Calculated properties

At the r²SCAN level, TlPdSe2 (Cmcm) shows an average volume per atom of 26.2 Å³ per atom.
According to r²SCAN, tetragonal W17InAs2 (No. 123) has a ΔEf of 0.03 eV/atom.
At the r²SCAN level, Ba4O(O2)3 (C2/m) shows a ΔEf of -2.20 eV/atom.
According to r²SCAN, rhombohedral Sr2Al2C2O (No. 166) has a bulk modulus of 113 GPa.
According to HSE, rutile-type zirconium(IV) oxide has a theoretical electronic band gap of 5.23 eV. Experiment gives ZrO2 (phase not stated) a band gap of 5.8 eV (indirect).
At the r²SCAN level, tetragonal NaGdRu3Si2As (No. 129) (remark: the magnetic order is undecided) shows a magnetic moment of 0.91 μ_B/atom.
According to r²SCAN, rhombohedral MgZnAl4O8 (No. 160) has a magnetic moment of 0.00 μ_B/atom.
At the r²SCAN level, Ca2SnO4 (Pbam) shows a bulk modulus of 132 GPa. Experiment gives it a bulk modulus of 125 GPa (orthorhombic Pb2PtO4-type, 300 K, high-pressure synchrotron powder XRD).
At the HSE level, triclinic Zn3Al4O9 (No. 2) shows a magnetic moment of 0.00 μ_B/atom.
At the r²SCAN level, PdPtGaAl (P21) shows a ΔEf of -0.87 eV/atom.
According to r²SCAN, orthorhombic Pd8CuSb2 (No. 71) has a bulk modulus of 154 GPa.
At the r²SCANh level, trigonal NaCuTa2N4 (No. 164) shows a theoretical min. direct gap of 1.99 eV, a theoretical band gap in the presence of spin-orbit coupling of 1.72 eV, a calculated density of 8.66 g cm⁻³ and a signed distance to the hull of all other phases (positive above) of 68 meV/atom.
According to r²SCAN+rVV10, Bi2SCl4 (P21/m) has a ΔEf of -1.04 eV/atom.
According to r²SCAN, hexagonal RbC9 (No. 194) has a shear elastic modulus of 69 GPa and an E-modulus of 169 GPa.
At the r²SCAN level, CaTi4O6 (Cmcm) shows a ΔEf of -3.01 eV/atom.
At the r²SCAN level, face-centered cubic gold shows a bulk modulus of 154 GPa. As measured, it has a bulk modulus of 173.2 GPa (298 K, isothermal).
At the r²SCAN+rVV10 level, hexagonal K2S2 (dipotassium disulfide) (No. 189) shows a calculated density of 1.98 g cm⁻³, a signed distance to the hull of all other phases (positive above) of -30 meV/atom and a crystal binding energy relative to isolated atoms of 3.12 eV/atom. In the lab, it shows a density of 1.97 g/cm³.
At the r²SCAN level, C1b MnRhSb shows an average volume per atom of 18.9 Å³ per atom. Experimentally, it has a volume of 19.34 Å³/atom (diffraction).
At the r²SCAN level, orthorhombic Zr3Si2S (No. 59) shows a calculated density of 5.65 g cm⁻³, a signed distance to the hull of all other phases (positive above) of 41 meV/atom, a crystal binding energy relative to isolated atoms of 6.13 eV/atom and a D(EF) of 0.31 per eV per atom.
According to r²SCAN, the (1 0 0) surface plane of orthorhombic RhTiCl7 (No. 48) (remark: on (100), nearest to Cl and Rh) has a r2SCAN activation energy for dissociation of adsorbed H2 of 0.23 eV and an E_ads(dissociated H2, adjacent fragments, r2SCAN) of -1.11 eV.
At the HSE level, Ca2VO4 (Pbam) shows an average volume per atom of 11.8 Å³ per atom.
At the r²SCAN level, the (1 1 0) surface plane of tetragonal La11Se8S8 (No. 81) shows a r2SCAN molecular adsorption energy of NH3 of -1.03 eV.
At the HSE level, triclinic TaNbS6 (No. 2) shows a theoretical electronic band gap of 1.02 eV.
According to r²SCAN+rVV10, orthorhombic NaAlZr2N4 (No. 63) has a theoretical electronic band gap of 1.39 eV.
According to r²SCAN, triclinic TlBiMoO5 (No. 2) has a shear elastic modulus of 12 GPa and an E-modulus of 29 GPa.
According to the RPA on parting layers (on PBEsol's orbitals, with r²SCAN+rVV10's spacing and relaxation), monoclinic LiVO2(OH)2 (No. 5) has a RPA interlayer binding energy of 26.4 meV/Å².
According to RPBE against the same mixture relaxed again, Sc6Hf2WC8 (P-31m) (compare: mixture) has a RPBE energy relative to the mixture of competing phases of 47 meV/atom.
At the a learned potential (on structures that it relaxed and DFT didn't) level, Ho2ScRu2Si3 (Cmcm) (ion: O, by: interstitial, directions: 1) shows a MLIP migration barrier of interstitial O along the lowest-energy path of 0.83 eV.
At the r²SCAN level, tetragonal MoFe3Pt4 (No. 123) shows a ΔEf of -0.29 eV/atom.
According to r²SCAN, rhombohedral Ti3Re23Si3 (No. 160) has a calculated density of 17.36 g cm⁻³, a crystal binding energy relative to isolated atoms of 7.09 eV/atom and a D(EF) of 0.713 per eV per atom.
According to r²SCAN+rVV10, orthorhombic ZrTiIn2Si3Te (No. 63) has a calculated density of 6.08 g cm⁻³, a signed distance to the hull of all other phases (positive above) of 42 meV/atom, a crystal binding energy relative to isolated atoms of 4.68 eV/atom and a D(EF) of 0.28 per eV per atom.
According to r²SCAN, W13Re12Ga4 (I-43m) (no spin) has a ΔEf of 0.14 eV/atom.